Calculated properties

Cu₃AgBr₄ in Pm3̄m, no. 221 by r2SCAN+rVV10 (remark: doubtful: it includes the strain energy of another functional's geometry) -> energy of formation -0.4 eV/atom
hafnium silicate in I4₁/amd, no. 141 by DFT-PBE -> energy of formation -3.2 eV/atom; vs lab value: formation enthalpy -2050.6 kJ/mol, or -3.5422 eV/atom (hafnon (zircon structure), 298 K, drop solution calorimetry)
InBPSb in R3m by PET-OMat-S (machine-learned potential) -> energy of formation 0.1 eV/atom
RuCuAl₄ in I422, no. 97 by PET-OMAD-S (machine-learned potential) -> energy of formation -0.3 eV/atom
ordered Mg₀.₅Zn₀.₅Se in R3m, no. 160 by DFT-PBE -> energy of formation -1.0 eV/atom
LaInGe in P6₃/mmc, no. 194 by DFT-PBEsol -> energy of formation -0.6 eV/atom
ordered Sn₀.₂₅Si₀.₇₅ in P3m1, no. 156 by PET-OMat-S (machine-learned potential) -> energy of formation 0.1 eV/atom
Zr2MoN in P63/mmc by DFT-r2SCAN -> energy of formation -0.7 eV/atom
WTaNb₂C₄ in P4/mmm, no. 123 by DFT-PBE (remark: doubtful: it includes the strain energy of another functional's geometry) -> energy of formation -0.4 eV/atom
HfMoN in P3m1 by MACE-MPA-0 (machine-learned potential) -> energy of formation -0.8 eV/atom
W₃Re₂ in R3̄m, no. 166 by optB88-vdW (remark: doubtful: it includes the strain energy of another functional's geometry) -> energy of formation 0.1 eV/atom
ordered K₁.₂₅Na₀.₇₅O in P4̄3m, no. 215 by DFT-PBE -> energy of formation -1.0 eV/atom
PtNiSi4 in R-3m by DFT (LDA) (remark: doubtful: it includes the strain energy of another functional's geometry) -> energy of formation -0.4 eV/atom
SrMoSe4 in I41/a by DFT-r2SCAN -> energy of formation -0.9 eV/atom
CaBe₂P₂ in P3̄m1, no. 164 by DFT-r2SCAN -> energy of formation -0.9 eV/atom
LaAuSn in P63mc by DFT-r2SCAN -> energy of formation -1.0 eV/atom
cubic zinc sulfide by DFT-r2SCAN -> energy of formation -1.0 eV/atom; vs lab value: formation enthalpy -205.98 kJ/mol (sphalerite, 298.15 K)
ordered Al₀.₂₅Sc₀.₂₅In₀.₅N in I4̄m2, no. 119 by DFT (LDA) (remark: doubtful: it includes the strain energy of another functional's geometry) -> energy of formation -0.9 eV/atom
TaCuNiAl in P4mm, no. 99 by SevenNet-0 (machine-learned potential) (remark: doubtful: it relaxed to a cell whose proportions differ from the given one's by over 8%) -> energy of formation -0.3 eV/atom
Ca₂ZnP₂ in I4/mmm, no. 139 by PBEsol+D3(BJ) -> energy of formation -0.8 eV/atom
ZrIr₃ in P6₃/mmc, no. 194 by DFT-PBEsol -> energy of formation -0.7 eV/atom
LaAl₆ in Pm3̄m, no. 221 by DFT-r2SCAN -> energy of formation 0.5 eV/atom
zincblende cadmium sulfide in F4̄3m, no. 216 by DFT-PBEsol -> energy of formation -0.7 eV/atom; vs lab value: formation enthalpy -147.6 kJ/mol (powder, 298 K, oxide melt drop solution calorimetry)
ordered Ga₀.₅Al₀.₅Sb in R3m, no. 160 by PET-OMAD-S (machine-learned potential) -> energy of formation -0.1 eV/atom
ordered AlP₀.₇₅As₀.₂₅ in P4̄m2, no. 115 by PET-MAD-S 1.6 (machine-learned potential) -> energy of formation -0.7 eV/atom
HfAu₂Sn in Fm3̄m, no. 225 by MACE-MPA-0 (machine-learned potential) -> energy of formation -0.3 eV/atom
MoSiC₂ in R3m, no. 160 by DFT-PBEsol -> energy of formation 0.3 eV/atom
WTiC2 in P-4m2 by DFT-r2SCAN -> energy of formation -0.1 eV/atom
WMoN2 in P-6m2 by PET-OMAD-S (machine-learned potential) -> energy of formation -0.5 eV/atom
Al₂NP in R3m, no. 160 by vdW-DF-C09 -> energy of formation -0.8 eV/atom
InGaN2 in P-4m2 by DFT (LDA) -> energy of formation -0.5 eV/atom
calcium hexafluorosilicate in Fm3̄m, no. 225 by vdW-DF-C09 -> energy of formation -3.7 eV/atom; vs lab value: CaSiF6 (tetragonal): formation enthalpy -2824 kJ/mol (298.15 K)